Computed values

1. TaPdRhAl (I4/mmm): DFT-HSE06 longitudinal wave velocity of the polycrystalline aggregate 5.587 km/s, polycrystalline transverse sound velocity 3.076 km/s, Debye temperature (elastic) 417.9 K
2. monoclinic LuScSe₂O₆F₂ (Pm): DFT-HSE06 average nearest-neighbor distance around Sc (CN = 7) 2.185 Å, average nearest-neighbor distance around Lu (CN = 7) 2.224 Å
3. tetragonal ordered MgSe₀.₅Te₀.₅ (I4̄2d): PBEsol+D3(BJ) (remark: doubtful: it includes the strain energy of another functional's geometry) formation energy from the elements -1.0 eV/atom
4. monoclinic LaCN₂I (P2₁/m): r2SCAN+rVV10 cell volume per atom 18 Å^3/atom
5. orthorhombic Ca₂SnO₄ (Pbam): DFT-r2SCAN cell volume per atom 13 Å^3/atom [experimental value: volume 13.02 Å³/atom (diffraction)]
6. orthorhombic YGeNO₂ (Imma): DFT-r2SCAN (remark: without LO-TO splitting) highest Γ-point phonon frequency 794 cm^-1
7. rhombohedral BSe (R3̄m): DD-r2SCANH calculated minimum direct band gap 4.114 eV
8. 2H-TaS₂: r2SCAN+D3(BJ) lowest zone-center optical phonon frequency (negative if imaginary) 25.61 cm^-1
9. orthorhombic ordered Ta₀.₅Nb₀.₅Mo₄ (Cmmm): DFT-PBEsol (remark: doubtful: it relaxed to a cell whose proportions differ from the given one's by over 8%) bulk elastic modulus 265 GPa
10. tetragonal CaSc₂Au₃ (P4/mmm), constrained to the CaY₂Au₃ lattice: DFT-PBEsol density of states within about 0.2 eV of the Fermi energy 0.749 states/eV per atom, Drude ħω_p (ab-plane component) 4.927 eV, product of resistivity and electron mean free path in the ab plane 11.24 10⁻¹⁶ Ω m²
11. monoclinic PbHg₃Se₂Te₂ (Cm): DFT-r2SCAN calculated energy gap 0.4 eV
12. monoclinic In₃GaN₃Sb (Cm): DFT-r2SCAN formation energy from the elements 0.1 eV/atom